Simulation summary

DFT-HSE06 run on Sr₄AcAsSe₄ in P2₁/m finished: computed E_gap = 1.46 eV
HSEsol run on LaTaO₄ (lanthanum tantalate) in P2₁ (remark: without LO-TO splitting) finished: highest Γ-point phonon frequency = 910 1/cm; vs experimental value: LaTaO4 (P21/c): highest zone-centre phonon = 832 cm⁻¹ (polycrystal, 97.5% dense, infrared reflectivity fit)
DFT-r2SCAN run on Sr₂CdIrO₆ in P2₁/c finished: magnetic moment = 0.00 μB per atom
DFT-r2SCAN run on Sc₅Zr₅N₄ in P3̄m1 finished: D_calc = 5.25 g/cc, signed distance to the hull of all other phases (positive above) = 33 meV per atom, atomisation energy per atom = 6.07 eV per atom, total DOS at the Fermi energy = 0.47 per eV per atom
DFT-r2SCAN run on Ta₃Ru₂P₂ in P4/mmm finished: formation energy = -0.45 eV per atom
r²SCAN+D4 run on ScI₂ (scandium diiodide) in P3̄m1 finished: layer exfoliation energy = 10.8 meV/Å²
r²SCAN+rVV10 run on CdZn₃O₄ in P2₁ finished: magnetic moment = 0.00 μB per atom
DFT-r2SCAN run on hcp Ag in P63/mmc, (20-21) surface finished: work function Φ = 4.28 eV; vs experimental value: Ag (phase not stated): work function = 4.3 eV (average of many determinations)
DFT-r2SCAN run on Tl2MoO6 in C2/c finished: cell volume per atom = 13.2 Å³/atom
DFT-r2SCAN run on Mg₉MnO₁₀ in Cmmm finished: G = 123 GPa, Young's modulus (Y) = 296 GPa
the study of adsorption in HSE06 (starting from r²SCAN+rVV10's structures) run on Na₃CuSc₂In₂S₈ (001) in P2/m, slab: large finished: CO adsorption energy (HSE06) = -0.72 eV
DFT-r2SCAN run on Sc₃GeS₂ in I4/mmm finished: D_calc = 3.98 g/cc, signed distance to the hull of all other phases (positive above) = 29 meV per atom, atomisation energy per atom = 5.38 eV per atom, total DOS at the Fermi energy = 0.34 per eV per atom
HSE06+D3 run on In(SeO₄)(OH) in P1̄ finished: computed minimum direct band gap = 4.86 eV, computed band gap in the presence of spin-orbit coupling = 4.86 eV, D_calc = 4.37 g/cc, signed distance to the hull of all other phases (positive above) = -15 meV per atom
RPBE run on W (tungsten) in Im3̄m, (110) slab finished: RPBE ΔE_ads(*O) = -1.46 eV
DFT-r2SCAN run on Re₂B₃ in P3̄m1 finished: compression modulus = 358 GPa
DFT-r2SCAN run on scheelite-type lanthanum arsenate finished: compression modulus = 137 GPa